Computed values

PBEsol predicts that PbGe3Se8 (Cmmm) has an atomic volume of 24.9 Å³ per atom.

PBEsol predicts that tetragonal ordered In0.5Ga0.5N (No. 115) (+1% axial strain in the [110] direction) has an atomic volume of 13.4 Å³ per atom.

PBE predicts that tetragonal cadmium indium selenide (No. 121) has an atomic volume of 29.9 Å³ per atom.

WC gives tetragonal barium bismuth niobium oxide (Ba2BiNbO6) (No. 123) an atomic volume of 15.7 Å³ per atom.

PET-OMat-S (machine-learned potential) predicts that trigonal GeSi5C6 (No. 156) has an atomic volume of 10.8 Å³ per atom.

When GaF3 (R-3c) is measured, the volume is 11.77 Å³/atom (293 K, diffraction). SCAN gives α-gallium fluoride an atomic volume of 11.4 Å³ per atom.

PET-OMat-S (machine-learned potential) gives tetragonal intermetallic Nb2Ru3Co3 (No. 115) (-0.5% axial strain in the [100] direction) an atomic volume of 13.5 Å³ per atom.

LDA gives cubic intermetallic SrMg (No. 221) (pressurized to 1 GPa) an atomic volume of 32.2 Å³ per atom.